Simulation summary

r²SCAN+rVV10 predicts that AlOsSb in Cmce has a formation enthalpy of 0.0 eV atom⁻¹.
DFT-r2SCAN predicts that Ca4LiB3N6 in Im-3m has a formation enthalpy of -1.3 eV atom⁻¹.
DFT-r2SCAN predicts that Cs2Zr7Ta2C6Bi4 in R-3 has a K0 of 46 GPa.
r²SCAN+rVV10 gives the La2CsSbTe2 (0001) surface in P-3m1 (remark: may be polar) a surface energy γ of 0.8 J m⁻².
DFT-HSE06 gives a V_O^{0} center in indium(III) arsenate (InAsO4) in P3_121 a total magnetic moment change ΔM upon vacancy formation of 0.00 μ_B.
r²SCAN+rVV10 gives ZrScTe4 in P2/m a net spin moment of 0.0 Bohr magnetons per atom.
r²SCAN+rVV10 predicts that SnMgLi2Se4 in P2_12_12_1 has a calculated band gap Eg of 1.8 eV. Experimentally, SnMgLi2Se4 (orthorhombic) has a band gap of 2.62 eV.
DFT-r2SCAN predicts that the InBe3BP4 (321) surface in P-43m (remark: perhaps lowered by a distortion) has a surface energy γ of 0.3 J m⁻².
r²SCAN+rVV10 gives In2MgGeSb4 in I-42m a net spin moment of 0.0 Bohr magnetons per atom.
r²SCAN+rVV10 gives Al8O7Cl8 in P2_1/m a K0 of 50 GPa.
DFT-r2SCAN predicts that double perovskite NbLuBa2O6 has a K0 of 154 GPa.
DFT-r2SCAN gives CoLaSi in P4/nmm a formation enthalpy of -0.6 eV atom⁻¹.
DFT-HSE06 predicts that In4SbAsP2 in I-42m has a calculated Eg^dir of 0.67 eV and a calculated band gap in the presence of spin-orbit coupling of 0.53 eV.
r²SCAN+rVV10 predicts that sodium trivanadate (NaV3O8) in P2_1/m has an average volume per atom of 13 Å^3/atom. In the lab, NaV3O8 (P21/m) shows a volume of 14.65 Å³/atom (diffraction).
r²SCAN+rVV10 predicts that Ag3BiF6 in P21/c has an electron DOS mass of 3.55 m₀, a density of states effective mass of holes mdh of 3.85 m₀, a closest approach in energy of the next band to the lowest conduction band in the vicinity of the CBM of 0.15 eV, a lightest principal electron mass of 1.72 m₀, a m*e along the heaviest axis of 3.69 m₀ and a splitting between the spin-up and spin-down conduction band minima of 0.00 eV.
DFT-r2SCAN gives the CuSc2Si2 (211) surface in P4/mbm a surface energy γ of 1.5 J m⁻².
DFT-HSE06 predicts that Ca(HSO4)2 in P-1 has a calculated band gap Eg of 7.9 eV.
r²SCAN+U gives a V_Mn^{0} center in SnMn4Ca27O32 in Cmmm a total magnetic moment change ΔM upon vacancy formation of 5 μ_B.
DFT-r2SCAN gives OsSi2P4 in Cc a formation enthalpy of -0.4 eV atom⁻¹.
DFT-r2SCAN gives the MgLaGe (001) surface in P4/nmm a work function Φ of 2.7 eV.
r²SCAN+U+rVV10 predicts that TiCu2Si4O12 in C2/m has a net spin moment of 0.0 Bohr magnetons per atom.
DFT-HSE06 predicts that ZrCuKTeSe2 in Pnma has a calculated band gap Eg of 0.6 eV.
r²SCAN+U gives HfThCu7Ba16Te7O48 in Amm2 a G-modulus of 50 GPa and a Young's modulus (Y) of 131 GPa.
DFT-r2SCAN gives ScBe4Te6 in P-3m1 a ρ of 5.16 g cm⁻³, a formation energy with respect to competing phases of 78 meV atom⁻¹, an E_coh of 3.57 eV atom⁻¹ and a DOS at the Fermi level of 0.19 per eV per atom.